DFT results

LDA run on cubic CaZrO₃ (remark: without LO-TO splitting) finished: highest phonon wavenumber at q = 0 (without LO–TO splitting) = 638 cm-1
CAM-B3LYP run on hexagonal diamond Si (#194), (112̄0)-plane biaxial strain: -2% finished: computed energy gap = 3.26 eV [lab value: unstrained Si (4-layer polytype, P63/mmc): band gap 1.2 eV (optical transmission)]
BLYP run on molybdenum bromide (MoBr₃) (#167) (remark: not the ground state; doubtful: a missing or small moment may come from starting with too little spin, or none) finished: largest on-site spin moment = 0.000 μB
PBEsol run on Cu2GaAlO4 (P-3m1) (remark: doubtful: two programs disagree under PBEsol) finished: hole eff. mass (directional harmonic avg.) = 3.927 m0
MACE-MPA-0 (machine-learned potential) run on beta-WSi₂, -1% [11̄00] uniaxial strain finished: strain energy per atom = 2.088 meV per atom, uniaxial normal stress (compression negative) = -5.038 GPa
r2SCAN+SOC run on MgLa₂Ag intermetallic (#225) finished: formation energy per atom = -0.13 eV/atom
HSE06 run on ordered Cd₀.₄Zn₀.₆S₀.₄Te₀.₆ (#160), (0001) in-plane biaxial strain of +2.4%, no out-of-plane cell relaxation (remark: without LO-TO splitting) finished: highest phonon wavenumber at q = 0 (without LO–TO splitting) = 301 cm-1
r2SCAN run on LaSiAl₃ (#107) finished: e-ph resistivity at room temperature (I ∥ ab) = 28.53 μΩ-cm, c-axis resistivity due to electron-phonon scattering at room temperature = 19.74 μΩ-cm, electron-phonon coupling strength λ = 0.517, average distance an electron travels between collisions at room temperature = 7.354 nm
PBEsol run on tantalum arsenide (TaAs) (#109), at p = 8 GPa finished: Voigt–Reuss–Hill shear modulus = 108.7 GPa, VRH-averaged elastic modulus E = 280.9 GPa, elastic constant C11 = 351.7 GPa, elastic constant C12 = 203.4 GPa, elastic constant C13 = 161.5 GPa, elastic constant C33 = 293.4 GPa
LDA run on Sr2TiAlO6 (Fm-3m) finished: mean density of states in a window of roughly ±0.2 eV centred on EF = 0.425 states/eV per atom
r2SCAN run on ordered Ba₀.₅Sr₀.₅PdGa (#164) finished: e-ph resistivity at room temperature (I ∥ ab) = 28.61 μΩ-cm, c-axis resistivity due to electron-phonon scattering at room temperature = 99.69 μΩ-cm, electron-phonon coupling strength λ = 0.644, average distance an electron travels between collisions at room temperature = 4.631 nm
MACE-MPA-0 (machine-learned potential) run on ordered TiTa₀.₅Nb₀.₅C₂ (#25) finished: softest optical mode frequency at q = 0 (negative if unstable) = 139.7 cm-1